DFT results

formula; symmetry; system; method; remark; result; experiment
cubic copper; Fm-3m; -; DFT (PBEsol); -; "elastic stiffness constant C44 92.15 GPa; ν (Hill average) 0.341; vL (polycrystal) 5.123 km/s; aggregate shear-wave velocity VS 2.515 km/s; Debye temperature derived from elastic moduli 374.2 K"; C44 75.3 GPa (fcc), Poisson's ratio 0.35 (298 K), longitudinal speed of sound 4.76 km/s (293 K, ultrasonic), transverse speed of sound 2.325 km/s (polycrystal, 295 K), Debye temperature 343 K (compiled low-temperature limit)
rhombohedral Na2TaNbO6; R3; -; MACE-MPA-0 (machine-learned potential); without LO-TO splitting; highest Γ-point phonon frequency 906 cm-1; -
rhombohedral ordered Sc0.8Al0.2N; R-3m; -; WC; doubtful: it includes the strain energy of another functional's geometry; ΔHf -2.15 eV/atom; -
hexagonal KHgSb; P63/mmc; -; SevenNet-l3i5+D3(BJ) (machine-learned potential); doubtful: it relaxed to a cell whose proportions differ from the given one's by over 8%; lowest optical phonon frequency at Γ (imaginary shown as negative) 15.78 cm-1; -
hexagonal ordered In0.5Ga0.5S; P-6m2; biaxial ε∥ = +4.5%, (0001) plane; DFT-LDA; without LO-TO splitting; highest Γ-point phonon frequency 316 cm-1; -
SnCdO2; -; free-standing 2D crystal; r2SCAN meta-GGA; doubtful; VBM depth below vacuum 5.62 eV; -
tetragonal Ru4Pt2NiAl7; P4mm; under 2 GPa; r2SCAN meta-GGA; -; "unit-cell parameter a 3.011 Å; c lattice constant 20.40 Å; crystallographic density Dx 9.360 g/cm^3; average nearest-neighbor distance ⟨dNN⟩ 2.545 Å; shortest Al–X distance (X in the first shell) 2.477 Å; longest Al bond length in the first coordination shell 3.170 Å"; -
WSSe; -; sheet, -2% biaxial strain in its plane; r2SCAN meta-GGA; -; lowest optical phonon frequency at Γ (imaginary shown as negative) 205.7 cm-1; -
orthorhombic InAuO; Cmme; biaxial ε∥ = -0.75%, (001) plane; DFT (PBE); -; computed VBM–CBM gap 0.00 eV; -
monoclinic Zr3VB4; Pm; -; DFT (PBEsol); -; density of states within about 0.2 eV of the Fermi energy 0.620 states/eV per atom; -
monoclinic Y3AlO6; Cm; biaxial ε∥ = +1.2%, (001) plane; PET-OMAD-S (machine-learned potential); -; "strain energy 2.459 meV/atom; mean biaxial stress (tension positive) 1.248 GPa"; -
monoclinic ordered Mg0.5Hg0.5Te5; C2/m; -; DFT (PBEsol); -; "unit-cell parameter a 10.88 Å; b-axis lattice constant 8.038 Å; c lattice constant 9.002 Å; crystallographic density Dx 6.557 g/cm^3; average nearest-neighbor distance ⟨dNN⟩ 2.838 Å; β angle of the conventional unit cell 105.1 deg"; -
tetragonal GST124; I-4m2; -; PET-MAD-S 1.6 (machine-learned potential); -; volume 31.8 Å³ per atom; -
germanium selenide; -; free-standing 2D crystal; r2SCAN meta-GGA; doubtful: it relaxed to a cell whose proportions differ from the given one's by over 8%; electron affinity 3.35 eV; -
mullite-type Bi2Al4O9; -; +2% equibiaxial strain in (001), other strain components zero; DFT (PBEsol); -; "average nearest-neighbor distance ⟨dNN⟩ 1.868 Å; shortest O–X distance (X in the first shell) 1.755 Å; longest O bond length in the first coordination shell 2.161 Å"; -
zinc-blende magnesium telluride; -; -; PET-OMAD-S (machine-learned potential); without LO-TO splitting; highest Γ-point phonon frequency 236 cm-1; MgTe (phase not stated): zone-centre TO phonon 235 cm⁻¹ (300 K, Raman spectroscopy)
V2MoO8; -; sheet, +1% uniaxial strain along a shortest lattice vector, other dimensions held; DFT (PBE); -; "harmonic mean of the directional hole effective masses 5.681 m₀; strain energy 0.804 meV/atom; σ2D (uniaxial, tensile positive) 0.836 N/m"; -
Cs2Pb2Br3I3; Cmmm; -; DFT (PBE); -; electron effective mass m* 0.16 m₀; -
trigonal Cd2HgS3; P3m1; -; DFT (PBEsol); -; "polycrystalline shear modulus in the Voigt-Reuss-Hill approximation 17.04 GPa; Hill-averaged Young's modulus 46.79 GPa; elastic stiffness constant C11 90.39 GPa; elastic stiffness constant C12 50.00 GPa; elastic stiffness constant C13 44.09 GPa"; -
1T-platinum diselenide; P-3m1; -; r2SCAN+rVV10; -; electronic density of states at the Fermi level N(EF) 0.213 states/eV per atom; -
hexagonal ordered Si0.5Sn0.5; P63mc; uniaxially strained by +2% along [1-100]; DFT (PBEsol); without LO-TO splitting; highest Γ-point phonon frequency 341 cm-1; -
hexagonal Na2OsO4; P-62m; -3.6% equibiaxial strain in (0001), other strain components zero; DFT (PBE); doubtful: the gap is so narrow that the bands may be inverted; harmonic mean of the directional hole effective masses 1.441 m₀; -
ZrTiN2; P3m1; -; DFT (PBEsol); -; volume 10.6 Å³ per atom; -
HfSnO4; Cmmm; -1.2% uniaxial strain along [001]; PET-MAD-S 1.6+D3(BJ) (machine-learned potential); -; "strain energy 1.973 meV/atom; σ (uniaxial, tension positive) -4.264 GPa"; -